Calculated properties

At the PBEsol level, a bct In(110) slab (thickness t = 13.5 Å) shows a theoretical band gap of 0.00 eV. In experiments on bulk In (I4/mmm), the band gap is 0 eV (a metal, no gap).
According to r2SCAN, an Al2CS(11-20) slab [R3m] (thickness t = 5.2 Å) has an electron affinity of 4.24 eV.
According to PBE+D3(BJ), an Al2In(10-10) slab [P-3m1] (thickness t = 15.9 Å) has a density of states within about 0.2 eV of the Fermi level of 0.448 states/eV per atom.
At the PBE+D3(BJ) level, ordered Mg0.5Zn0.5Se [P3m1] (remark: doubtful: it includes the strain energy of another functional's geometry) shows an energy of formation of -0.92 eV per atom.